1. dolomite CaMg(CO3)2: B3LYP lattice constant a 4.834 Å, c-axis length 16.200 Å [expt.: a = 4.813, c = 16.022 Å (dolomite)]
2. ZrSe3 (P21/m, no. 11): optB86b-vdW lattice constant a 5.420 Å, b-axis length 3.747 Å, c-axis length 9.465 Å, β 97.42 ° [expt.: a = 5.415, b = 3.753, c = 9.473 Å (295 K, powder X-ray diffraction, on the paper's own axes)]
3. NaCl-type YbTe: rVV10 lattice constant a 6.313 Å [expt.: a = 6.353 Å (NaCl type)]
4. beta′-Ni2TiAl: optB86b-vdW lattice constant a 5.860 Å [expt.: a = 5.85 Å (L2_1 (Heusler))]
5. Tl2Cd2(SO4)3 (P213, no. 198): HSEsol lattice constant a 10.371 Å [expt.: a = 10.385 Å (langbeinite)]
6. FeB-type MnB (Pnma): BEEF-vdW lattice constant a 5.473 Å, b-axis length 2.979 Å, c-axis length 4.128 Å [expt.: a = 5.56, b = 2.977, c = 4.145 Å (diffraction, on the paper's own axes)]
7. Ag2Nb(S2)(P2S6) (Pnma, no. 62): r2SCAN lattice constant a 12.395 Å, b-axis length 26.633 Å, c-axis length 6.813 Å [expt.: a = 12.219, b = 26.372, c = 6.752 Å (diffraction, on the paper's own axes)]
8. KEuPSe4 (P21/m, no. 11): BLYP lattice constant a 7.195 Å, b-axis length 7.181 Å, c-axis length 9.428 Å, β 106.14 ° [expt.: a = 6.847, b = 6.952, c = 9.044 Å (crystal structure refinement, on the paper's own axes)]
9. Ba3Ho2P4S16 (Pbcn, no. 60): PBEsol lattice constant a 18.898 Å, b-axis length 10.184 Å [expt.: a = 19.088, b = 10.248, c = 12.565 Å (293 K, diffraction, on the paper's own axes)]
10. RbCuZrSe3 (Cmcm, no. 63): PBE lattice constant a 3.926 Å, b-axis length 15.601 Å, c-axis length 10.249 Å [expt.: a = 3.895 Å (single crystal, 293 K, single-crystal X-ray diffraction, on the paper's own axes)]
11. Nd10OSe14 (I41/acd, no. 142): B3LYP lattice constant a 15.961 Å, c-axis length 21.124 Å [expt.: a = 15.598, c = 20.629 Å (293 K, diffraction)]
12. SrGe2 (P-3m1, no. 164): revPBE+D3 lattice constant a 4.110 Å, c-axis length 5.064 Å [expt.: a = 4.104, c = 5.165 Å (experimental value quoted from Evers et al.)]